When HfRu6Sc5 [Immm, #71] is calculated with r2SCAN, the plasma frequency is 6.31 eV, the rms Fermi velocity is 6.27 ×10⁵ m/s, the resistivity times mean free path is 8.49 ×10⁻¹⁶ Ω m², the lowest plasma frequency is 6.02 eV, the highest plasma frequency is 6.83 eV and the resistivity times mean free path along best axis is 7.40 ×10⁻¹⁶ Ω m².

When BiPSr2Zn [Cmc21, #36] is calculated with r²SCAN+rVV10, the elastic constant (C11) is 89.4 GPa, the elastic constant (C12) is 29.5 GPa, the elastic constant (C13) is 29.3 GPa, the elastic constant (C22) is 65.4 GPa, the elastic constant (C23) is 19.8 GPa and the elastic constant (C33) is 73.2 GPa.

When InNi5V [P4/mmm, #123] is calculated with r2SCAN, the interband ε2 (3 eV) is 14 and the interband ε2 (5 eV) is 6.4.

When CrCsP2Se7 [C2, #5] is calculated with r²SCAN+rVV10, the nearest neighbours (P–Se) is 2.18 Å, the nearest neighbours (Cr–Se) is 2.54 Å and the nearest neighbours (Cs–Se) is 3.59 Å.

We ran r²SCAN+U on CaVSb2O8 [Cmmm] and found that its magnetic moment is 0.00 μB/atom.

When InCrBr3 [P21/c] is calculated with HSE06, the calculated band gap is 2.45 eV.

We ran r²SCAN+rVV10 on AgSeSrTe2Y [Cmcm, #63] and found that its band centre from the valence band top (filled shells, Te 5p) is -2.14 eV, its electrons per atom (filled shells, Se 4p) is 5.0 and its band centre from the valence band top (filled shells, Se 4p) is -2.91 eV.

When Ag2AsLiO4 [I-4, #82] is calculated with r2SCAN, the electron density of states mass is 0.39 m_e, the effective density of conduction states at 300 K is 6.1e+18 per cm³, the distance to the next conduction band is 4.60 eV, the hole mass is 3.1 m_e, the hole density of states mass is 9.6 m_e and the effective density of valence states at 300 K is 7.5e+20 per cm³.

When KPb2Cl5 (P21/c) is measured, the volume is 27.44 Å³/atom (diffraction). When KPb2Cl5 [P21/c] is calculated with r²SCAN+rVV10, the volume is 26.9 Å³/atom.

When HPbY [P-6m2, #187] is calculated with r2SCAN, the states at Fermi level with spin-orbit coupling is 0.23 per eV per atom.

When Br5Cs2SU [I4mm, #107] is calculated with r²SCAN+U, the electron effective mass is 6.10 m_e.

When Cs2O12PdPu3 [R-3, #148] is calculated with r²SCAN+U, the formation energy is -2.20 eV/atom.

We ran r2SCAN on Ag2GeS3 [Cmc21, #36] and found that its mean Bader basin volume (Ag) is 21.8 Å³, its mean Bader basin volume (Ge) is 13.5 Å³ and its mean Bader basin volume (S) is 25.7 Å³.

We ran r2SCAN on HfInIrO6 [P42nm, #102] and found that its electron effective mass is 6.30 m_e.

We ran r2SCAN on Ag3CaF6 [Cmmm, #65] and found that its distance to the next valence band of its spin is 0.00 eV.

When V2CoRhGe2 [Pm] is calculated with r2SCAN, the elastic constant (C46) is 12.3 GPa.